Simulation summary

compound, space group, system, observed, theory, remark, result
CsFeI2Br, #12, -, -, DFT-HSE06, -, calculated E_gap 2.5 eV
SrYIr4, F-43m, "neutral Ir-on-Y antisite, 24-atom cell", -, AM05, -, density of states within about 0.4 eV of the Fermi energy 0.912 states/eV per atom
RhPt3, #166, -, -, DFT-HSE06, -, calculated E_gap 0.0 eV
CaPdCuZn, #160, -, -, v2-sregTM, -, density of states within about 0.2 eV of the Fermi energy 0.419 states/eV per atom; mean Fermi speed 7.606 10⁵ m/s
Mn2HfWO8(010) slab, #65, 7.0 Å film, -, HSEsol, not the ground state, maximum spin magnetic moment on a single atom 3.498 μ_B
Zr2Co2Sn(100) slab, #65, 5.8 Å film, -, DFT-r2SCAN, -, average nearest-neighbor distance ⟨dNN⟩ 2.519 Å; extent of the slab's atomic coordinates along the surface normal 4.122 Å; separation of the closest pair of atoms 2.481 Å
Cs2MoBr6, #225, "sulfur incorporated on the bromine sublattice (SBr), 1 in 24", -, DFT-HSE06, -, density of states within about 0.4 eV of the Fermi energy 0.007 states/eV per atom; net μ_spin per cell 7 μ_B; maximum spin magnetic moment on a single atom 1.632 μ_B
perovskite ScVO3(001) slab, -, 10.0 Å film, -, DFT-r2SCAN, -, maximum spin magnetic moment on a single atom 1.591 μ_B
Ni3Cu5In4(10-10) slab, #164, 7.4 Å film, -, vdW-DF3-opt2, -, workfunction 4.6 eV
LuSbI6, #5, -, -, MACE-MPA-0+D3(BJ) (machine-learned potential), -, GH 6.97 GPa; VRH-averaged elastic modulus E 17.08 GPa; isotropic Poisson ratio (VRH) 0.225
AgCuIn2S4(100) slab, #121, 8.5 Å film, -, vdW-DF3-opt2, -, electron affinity (EA) 5.5 eV
La2NiGa6, Fm-3m, "(311) surface, 10.6 Å film", -, SOGGA, -, calculated E_gap 0.0 eV
S, #15, -, -, TASK, -, me* 1.39 m_e
Pd2AuSi4, #166, "neutral palladium vacancy (VPd), 28-atom cell", -, DFT-r2SCAN, -, average nearest-neighbor outward relaxation at the defect site -0.130 Å; largest atomic shift in the host crystal 0.704 Å
CaAgAs, P-62m, -, volume = 21.32 Å³/atom (diffraction), DFT-PBEsol, -, cell volume per atom 21 Å3/atom
CoBiS2, C2/m, -, -, HISS, -, cell volume per atom 20 Å3/atom
chalcopyrite CuAlSe2, I-42d, "As substituting for Cu, 1 in 10", undoped CuAlSe2 (I-42d): band gap = 2.67 eV (direct), PBEsol0+SOC, -, calculated max. energy gap near EF 2.326 eV; calculated HOMO-LUMO energy gap ΔEHL 2.326 eV
NiAl12, #204, "neutral nickel vacancy (VNi), 52-atom cell", -, HISS, -, density of states within about 0.4 eV of the Fermi energy 0.325 states/eV per atom
ZrNi4Ga, #216, "neutral gallium vacancy (VGa), 24-atom cell", -, AM05, -, density of states within about 0.4 eV of the Fermi energy 0.832 states/eV per atom
Sr2GeSe4, Ama2, "Cl substituting for Se (3-fold site), 1 in 16", -, vdW-DF2, -, net μ_spin per cell 1 μ_B; maximum spin magnetic moment on a single atom 0.328 μ_B
Ga2Te5, C2/m, -, -, rev-vdW-DF2, -, cell volume per atom 32 Å3/atom
Pd13Tl9, #164, "neutral palladium self-interstitial (Pd_{i}), 44-atom cell, Tl-rich", -, PET-OMAD-S (machine-learned potential), -, formation energy E_f 1.2 eV
AuCu5(100) slab, #65, 11.0 Å film, -, mBEEF, -, density of states within about 0.2 eV of the Fermi energy 0.294 states/eV per atom
ZrSn2Se6, #148, "2D sheet, 2 layers", -, HSE06+D3, -, electron affinity (EA) 5.6 eV
W2SeTe3, #6, -, -, rVV10, -, lowest optical phonon frequency at Γ (imaginary shown as negative) 91.28 cm-1
HfTiSSe3, -, "vanadium incorporated on the titanium sublattice in a sheet, 1 in 6", -, DFT-HSE06, -, workfunction 6.2 eV
NiPt, -, "(001) film, about 8 Å thick, with Co for the outermost Ni", -, PBEsol+DMFT, -, maximum dynamically screened moment of a d shell in the paramagnetic state 1.781 μ_B; max. d-shell μ_inst 1.975 μ_B
Ca4Au3Sb, #139, "neutral antimony antisite on the gold site (SbAu) (8-fold site), 32-atom cell", -, mBEEF, -, density of states within about 0.4 eV of the Fermi energy 0.360 states/eV per atom
Cd3ZnS2Se2, #156, "bismuth incorporated on the selenium sublattice (BiSe) (next to 4 Cd), 1 in 8", -, DFT-HSE06, doubtful, net μ_spin per cell 0.004 μ_B; maximum spin magnetic moment on a single atom 0.001 μ_B
Ga2B4As3Sb3, #156, "neutral gallium vacancy (VGa) (next to 4 As), 36-atom cell, from the pure elements", -, DFT-r2SCAN, -, formation energy E_f 2.1 eV
Co2FeSi, #225, "chromium incorporated on the iron sublattice (CrFe), 1 in 8", -, rev-vdW-DF2, -, density of states within about 0.4 eV of the Fermi energy 1.077 states/eV per atom; spin polarization ratio near the Fermi energy -59.76 %; net μ_spin per cell 41.73 μ_B; maximum spin magnetic moment on a single atom 2.689 μ_B
CaIn2Ir4Ge4, -, "slab cut parallel to the (001) plane, about 13 Å thick (on the ordered crystal's own axes), with Pb for the outermost Ge", -, DFT-r2SCAN, -, workfunction 4.3 eV